DFT results

[r²SCAN+rVV10] YScTe3 [P2/m]: mean atomic volume = 32.1 Å³/atom
[r²SCAN] HfCuGeAs [P4/nmm]: mean atomic volume = 16.4 Å³/atom
[r²SCAN] Nb3Mo2C [C2/m]: mean atomic volume = 15.2 Å³/atom
[r²SCAN] Ba2Ge2Bi [Fmmm]: mean atomic volume = 35.9 Å³/atom
[rev-vdW-DF2] nitrogen(IV) oxide [C2221]: mean atomic volume = 13.3 Å³/atom [measured: NO2 (P21/c): volume = 13.54 Å³/atom (228 K, diffraction)]
[r²SCAN] GaTiN [Pmmn]: mean atomic volume = 12.5 Å³/atom
[r²SCAN] LiCuMn3Se4 [P-42m]: mean atomic volume = 22.2 Å³/atom
[r²SCAN+U] Cd2Mn3O8 [C2/m]: mean atomic volume = 11.3 Å³/atom [measured: volume = 11.22 Å³/atom (diffraction)]